formula	symmetry	case	method	remark	result	measured
Ti₃NbO₈	C2/m, No. 12	uniaxial strain ∥ [100]: +2.4%, transverse dimensions constant	revPBE	doubtful: the run may have ended in a false, metastable or unconverged electronic or spin state	spin polarisation near the Fermi level 10.60 %; largest spin moment on one atom 0.060 μB	-
Fe3PtNi	P4mm	+0.8% uniaxial strain along [001]	GGA-PBEsol	-	spin polarisation near the Fermi level -42.08 %; largest spin moment on one atom 2.767 μB; energy relative to the unstrained cell 0.276 meV/atom; uniaxial stress, positive in tension 1.037 GPa	-
TiTaHfO₆	Imm2, No. 44	-	r²SCAN	-	spin polarisation near the Fermi level 99.66 %; largest spin moment on one atom 0.866 μB	-
IrCo5	Amm2	at 6 GPa	GGA-PBE	-	spin polarisation near the Fermi level -22.04 %; largest spin moment on one atom 1.745 μB	-
SnRu₂Sr₃O₉	P4/mmm, No. 123	(110) biaxial strain, ε = -1%	GGA-PBE	-	spin polarisation near the Fermi level -18.06 %; largest spin moment on one atom 1.401 μB; energy relative to the unstrained cell 2.636 meV/atom; mean in-plane stress, positive in tension -3.048 GPa	-
VTiO₄	Imm2, No. 44	-	GGA-PBE	doubtful: differences from other cells or methods may come from unequal k-meshes, smearings or other settings	spin polarisation near the Fermi level 94.17 %	-
VTiCa₂O₆	P4/mmm, No. 123	under 6 GPa pressure	GGA-PBE	-	spin polarisation near the Fermi level 39.89 %	-
SbVSe₄	-	free-standing 2D crystal, uniaxially strained in-plane by -1.6%, normal to a shortest lattice vector	GGA-PBE	doubtful	spin polarisation near the Fermi level 41.38 %	-
VS2	-	sheet	GGA-PBEsol	-	spin polarisation near the Fermi level -0.54 %	-
La2MnAlO6	P4/mmm	-	GGA-PBE	doubtful	spin polarisation near the Fermi level -46.69 %	-
Mn₃Ba₂As₂O₂	I4̄m2, No. 119	uniaxial strain ∥ [110]: -3%, transverse dimensions constant	GGA-PBEsol	doubtful	spin polarisation near the Fermi level -41.02 %	-
ZrFe₂PbO₆	P4/mmm, No. 123	under 6 GPa pressure	GGA-PBEsol	doubtful	spin polarisation near the Fermi level -54.39 %	-
Ba2CoMoO6	Fm-3m	+2% biaxial strain in the (001) plane	SCAN	-	spin polarisation near the Fermi level -100 %; largest spin moment on one atom 2.712 μB	unstrained Ba2CoMoO6 (Fm-3m): ordered moment 2 μB (for Co, 4 K, neutron diffraction)
Fe₄N	Pm3̄m, No. 221	ε_[001] = +1%, uniaxial	GGA-PBEsol	-	spin polarisation near the Fermi level -35.75 %; largest spin moment on one atom 2.945 μB; energy relative to the unstrained cell 0.909 meV/atom; uniaxial stress, positive in tension 2.356 GPa	unstrained Fe4N (Pm-3m): ordered moment 2 μB (for Fe, face-centre site)
Cr₂LaKO₆	P4/mmm, No. 123	-	GGA-PBE	doubtful	spin polarisation near the Fermi level 99.95 %	-
B20 MnSi	-	ε_[111] = -1.6%, uniaxial	LDA	-	spin polarisation near the Fermi level -4.94 %; largest spin moment on one atom 0.537 μB; energy relative to the unstrained cell 3.603 meV/atom; uniaxial stress, positive in tension -6.412 GPa	unstrained MnSi (B20, P213): ordered moment 0.4 μB (for Mn, approximate, helical ordered state)
Pb₂TiBeSr	P4/nmm, No. 129	(001) biaxial strain, ε = +0.75%	GGA-PBEsol	-	spin polarisation near the Fermi level -8.22 %	-
ZrTiCu2	P4mm	+1% biaxial strain in the (001) plane	GGA-PBEsol	-	spin polarisation near the Fermi level -0.26 %; mean in-plane stress, positive in tension 0.646 GPa	-
CaIrO3	Cmcm	at 16 GPa	GGA-PBE	-	spin polarisation near the Fermi level -7.98 %	-
Sr2Cu3O4Cl2	I4/mmm	on the lattice of Sr2Cu3O4Br2	r²SCAN	-	spin polarisation near the Fermi level 14.73 %	-
PdOs₃Li₃O₈	R3̄m, No. 166	-	GGA-PBEsol	-	spin polarisation near the Fermi level -26.07 %; largest spin moment on one atom 0.676 μB	-
CoFeB	Ima2, No. 46	(001) biaxial strain, ε = -1.5%	GGA-PBEsol	-	spin polarisation near the Fermi level -23.64 %; largest spin moment on one atom 1.889 μB; energy relative to the unstrained cell 5.758 meV/atom; mean in-plane stress, positive in tension -7.127 GPa	-
NbRuBa₂O₆	P4/mmm, No. 123	-	GGA-PBEsol	doubtful	spin polarisation near the Fermi level -24.88 %	-
Fe2Co3Ag3	P4mm	-	LAK	doubtful	spin polarisation near the Fermi level -67.01 %	-